First-principles data

rhombohedral potassium scandium niobium oxide (KSc2NbO6) (R3, No. 146); r2SCAN; unit-cell parameter a: 5.492 angstrom; length of lattice vector c: 14.79 angstrom; crystal density: 4.100 g/cm³; mean NN distance: 2.055 angstrom
tetragonal intermetallic Mn4FeIr3 (I4/mmm, No. 139); PBEsol; unit-cell parameter a: 4.150 angstrom; length of lattice vector c: 11.91 angstrom; crystal density: 13.80 g/cm³; mean NN distance: 2.537 angstrom
rhombohedral intermetallic In2CoNiSn2 (R3m, No. 160), -0.8% biaxial strain in the (11-20) plane; r2SCAN; unit-cell parameter a: 4.331 angstrom; length of lattice vector c: 21.17 angstrom; crystal density: 8.405 g/cm³; mean NN distance: 2.637 angstrom; shortest bond length from Ni to its first coordination sphere: 2.654 angstrom; d_max from Ni to its first coordination shell: 2.675 angstrom
CrB-type scandium monosilicide; r2SCAN; unit-cell parameter a: 4.001 angstrom; unit cell dimension b: 9.903 angstrom; length of lattice vector c: 3.661 angstrom; crystal density: 3.345 g/cm³; mean NN distance: 2.601 angstrom; shortest bond length from Sc to its first coordination sphere: 2.773 angstrom [expt.: a = 3.988, b = 9.882, c = 3.659 Å (powder, experimental cell quoted from ICSD 42946, on the paper's own axes), density = 3.363 g/cm³ (X-ray)]
Hf2ZrScNb4 (Cmm2), Cmm2 order with 0% unlike pairs; r2SCAN; unit-cell parameter a: 3.370 angstrom; unit cell dimension b: 5.057 angstrom; length of lattice vector c: 19.16 angstrom; crystal density: 8.797 g/cm³; mean NN distance: 2.794 angstrom
tetragonal intermetallic Ni3In4Sn (P4mm, No. 99), +0.75% uniaxial strain along [110]; r2SCAN; unit-cell parameter a: 3.131 angstrom; length of lattice vector c: 14.84 angstrom; crystal density: 8.608 g/cm³; mean NN distance: 2.757 angstrom; shortest bond length from Sn to its first coordination sphere: 2.719 angstrom; d_max from Sn to its first coordination shell: 2.734 angstrom
tetragonal gadolinium molybdenum oxide (Gd2MoO2) (I4/mmm, No. 139), -1% uniaxial strain along [001]; PBEsol; unit-cell parameter a: 3.898 angstrom; length of lattice vector c: 12.46 angstrom; crystal density: 7.764 g/cm³; mean NN distance: 2.480 angstrom; shortest bond length from O to its first coordination sphere: 2.250 angstrom; d_max from O to its first coordination shell: 2.250 angstrom
MoCr2Ge (Ama2), at 3 GPa; r2SCAN; unit-cell parameter a: 4.640 angstrom; unit cell dimension b: 6.633 angstrom; length of lattice vector c: 6.645 angstrom; crystal density: 8.853 g/cm³; mean NN distance: 2.385 angstrom; shortest bond length from Cr to its first coordination sphere: 2.320 angstrom
orthorhombic Ta3N5 (tantalum(V) nitride) (Cmcm, No. 63); r2SCAN; unit-cell parameter a: 3.880 angstrom; unit cell dimension b: 10.28 angstrom; length of lattice vector c: 10.31 angstrom; crystal density: 9.902 g/cm³; mean NN distance: 1.998 angstrom; shortest bond length from Ta to its first coordination sphere: 1.951 angstrom [expt.: a = 3.893, b = 10.264, c = 10.264 Å (diffraction, on the paper's own axes), density = 9.85 g/cm³]
tetragonal intermetallic Ta2WFe (P4/mmm, No. 123), spins ferromagnetic; PBEsol; unit-cell parameter a: 3.144 angstrom; length of lattice vector c: 6.193 angstrom; crystal density: 16.32 g/cm³; mean NN distance: 2.693 angstrom
hexagonal Hf3Zr3GeSi2 (P-62m, No. 189), +1% biaxial strain in the (11-20) plane; r2SCAN; unit-cell parameter a: 7.423 angstrom; length of lattice vector c: 3.770 angstrom; crystal density: 8.733 g/cm³; mean NN distance: 2.785 angstrom; shortest bond length from Si to its first coordination sphere: 2.761 angstrom; d_max from Si to its first coordination shell: 2.949 angstrom
Mo4IrRhCu2 (P4/mmm), -3% biaxial strain in the (001) plane; r2SCAN; unit-cell parameter a: 3.604 angstrom; length of lattice vector c: 8.429 angstrom; crystal density: 12.22 g/cm³; mean NN distance: 2.549 angstrom; shortest bond length from Rh to its first coordination sphere: 2.549 angstrom; d_max from Rh to its first coordination shell: 2.772 angstrom
AuCu2GeTe4 (I-42m), +1% biaxial strain in the (001) plane; r2SCAN; unit-cell parameter a: 6.119 angstrom; length of lattice vector c: 11.78 angstrom; crystal density: 6.829 g/cm³; mean NN distance: 2.588 angstrom; shortest bond length from Te to its first coordination sphere: 2.558 angstrom; d_max from Te to its first coordination shell: 2.711 angstrom
monoclinic In3GaSe3S (Cm, No. 8); HSE06+D3; unit-cell parameter a: 17.02 angstrom; unit cell dimension b: 3.914 angstrom; length of lattice vector c: 6.794 angstrom; crystal density: 5.054 g/cm³; mean NN distance: 2.526 angstrom; conventional unit-cell parameter β: 97.20 deg
rhombohedral magnesium rhodium fluoride (MgRhF6) (R-3, No. 148); r2SCAN; unit-cell parameter a: 4.965 angstrom; length of lattice vector c: 13.55 angstrom; crystal density: 4.153 g/cm³; mean NN distance: 1.926 angstrom
trigonal TaSiC2 (P3m1, No. 156), -0.8% biaxial strain in the (0001) plane; r2SCAN; unit-cell parameter a: 3.197 angstrom; length of lattice vector c: 27.47 angstrom; crystal density: 7.960 g/cm³; mean NN distance: 1.955 angstrom; shortest bond length from Ta to its first coordination sphere: 2.030 angstrom; d_max from Ta to its first coordination shell: 2.214 angstrom